1. yavapaiite-type BaMoP2O8, -1% uniaxial deformation along [001]: DFT-PBEsol total magnetic moment per atom 0.17 μ_B/atom
2. hexagonal MoRe3 (P-6m2, #187): DFT-PBE atomic volume 15.2 Å^3/atom
3. tetragonal ordered Al0.5Ga0.5Sb (P-4m2, #115): PBE+D3(BJ) atomic volume 28.9 Å^3/atom
4. InAlN2 (P3m1): DFT-PBEsol Hill shear modulus 75.95 GPa, Hill-averaged Young's modulus 197.1 GPa, second-order elastic constant C11 263.8 GPa, second-order elastic constant C12 109.5 GPa, second-order elastic constant C13 96.05 GPa
5. IrCu6Al (R-3m): RPBE calculated energy band gap 0.00 eV
6. tetragonal TiMoAgCu2 (I4mm, #107): MACE-MPA-0 (machine-learned potential) second-order elastic constant C44 68.15 GPa, Hill-averaged Poisson ratio 0.368, polycrystalline longitudinal sound velocity 4.678 km/s, shear sound speed (polycrystalline) 2.138 km/s, θ_D from the mean sound velocity 291.5 K
7. monoclinic ordered Sn0.2Si0.8 (Cm, #8), (001)-plane biaxial strain: -2.4%: MACE-MPA-0 (machine-learned potential) E_strain 12.37 meV/atom, ⟨σ_∥⟩ (tension positive) -3.574 GPa
8. InTe, 2D form, -1% in-plane biaxial strain: DFT-PBE calculated minimum direct energy gap 1.599 eV
9. orthorhombic Co4HfZrSi4 (Cmmm, #65): DFT-PBEsol enthalpy of formation -0.86 eV/atom
10. tetragonal AgInHf2O6 (P4/mmm, #123): DFT-PBE crystal density 8.254 g/cm³, average nearest-neighbor distance ⟨d_NN⟩ 2.194 Å, a 4.069 Å, unit-cell edge length c 8.210 Å, mean Ag-site bond distance (CN = 12) 3.056 Å
11. t-Se: optB88-vdW (remark: doubtful: it relaxed to a cell whose proportions differ from the given one's by over 8%) atomic volume 26.2 Å^3/atom; vs experiment: volume = 27.26 Å³/atom (diffraction)
12. tausonite (SrTiO3): DFT-PBEsol calculated energy band gap 1.85 eV; vs experiment: band gap = 3.2 eV (298 K)
13. SiGe (R-3m), +0.75% biaxial strain in the (0001) plane: GFN1-xTB (tight binding) E_strain 1.272 meV/atom, ⟨σ_∥⟩ (tension positive) 1.160 GPa
14. trigonal PtNi3Cu2Al4 (P3m1, #156): DFT-PBEsol enthalpy of formation -0.43 eV/atom
15. Al5B2P7 (R3m): DFT-r2SCAN crystal density 2.458 g/cm³, average nearest-neighbor distance ⟨d_NN⟩ 2.199 Å, a 3.688 Å, unit-cell edge length c 64.24 Å, d_avg (P site to first-shell neighbours) 2.263 Å
16. trigonal HgTe (P3221, #154): DFT-PBE enthalpy of formation -0.11 eV/atom; vs experiment: HgTe (F-43m): formation enthalpy = -7.6 kcal/mol (298 K)